DFT-r2SCAN run on Ti2CS (P63/mmc) finished: unit-cell parameter a = 3.204 Å, unit-cell edge length c = 11.216 Å; vs measured: a = 3.21, c = 11.22 Å (MAX phase)
HSEsol run on AlB2-type chromium diboride (P6/mmm, no. 191) finished: unit-cell parameter a = 2.969 Å, unit-cell edge length c = 3.046 Å; vs measured: a = 2.969 Å (hexagonal)
r²SCAN0 run on CdCl2-type ferrous chloride finished: unit-cell parameter a = 3.600 Å, unit-cell edge length c = 18.271 Å; vs measured: a = 3.593, c = 17.58 Å (lawrencite, rhombohedral)
DFT-PBE run on CeN (Fm-3m) finished: unit-cell parameter a = 5.057 Å; vs measured: a = 5.01 Å (NaCl type, structure type probable)
LAK run on spinel mercury chromium sulfide finished: unit-cell parameter a = 10.447 Å; vs measured: a = 10.206 Å (spinel)
DFT-PBE run on δ-NaAsSe2 finished: unit-cell parameter a = 5.894 Å, lattice constant b = 25.055 Å, unit-cell edge length c = 12.124 Å; vs measured: a = 5.83, b = 24.27, c = 11.82 Å (diffraction, on the paper's own axes)
rVV10 run on half-Heusler SnPtMn finished: unit-cell parameter a = 6.261 Å; vs measured: a = 6.263 Å (diffraction)
r²SCANh run on orthorhombic LaInO3 (Pnma) finished: unit-cell parameter a = 5.934 Å, lattice constant b = 8.228 Å, unit-cell edge length c = 5.721 Å; vs measured: a = 5.932, b = 8.214, c = 5.718 Å (powder XRD, on the paper's own axes)